1. RbReN2F2 (C2/c): DFT (PBEsol) average distance from Rb to its 10 nearest neighbors 2.935 angstrom
2. BiSbAsPO10 (P1): hybrid DFT (HSE06) computed bandgap energy 2.59 eV
3. Na₂AlGaSi₄O₁₂ (C2, no. 5): DFT (PBE) average distance from Al to its 6 nearest neighbors 1.956 angstrom, average distance from Ga to its 6 nearest neighbors 2.021 angstrom
4. AlW₂ (Fmmm, no. 69): PET-OMAD-S (machine-learned potential) formation energy from the elements 0.04 eV per atom
5. BaHfN2 (R3m), (11-20) surface, 9.1 Å film: hybrid DFT (HSE06) computed lowest direct band-gap energy E_dir 1.259 eV; vs experiment: bulk BaHfN2 (P4/nmm): smallest direct gap 2.18 eV (298 K, diffuse reflectance)
6. CsLaCdN2 (Cmc21), (100) surface, 3.7 Å film: DFT (PBE) (remark: doubtful: it includes the strain energy of another functional's geometry) specific surface energy 0.46 J/m^2
7. β-Si₃N₄ (0001), 5.9 Å film: HSE06@PBE EA 3.28 eV; vs experiment: Si3N4 (amorphous): electron affinity 2 eV
8. SiPb (P6₃mc, no. 186), substitutional indium on the lead site, 1 in 18: revTPSS electronic DOS in a window of about ±0.4 eV centered on the Fermi energy 0.143 states/eV per atom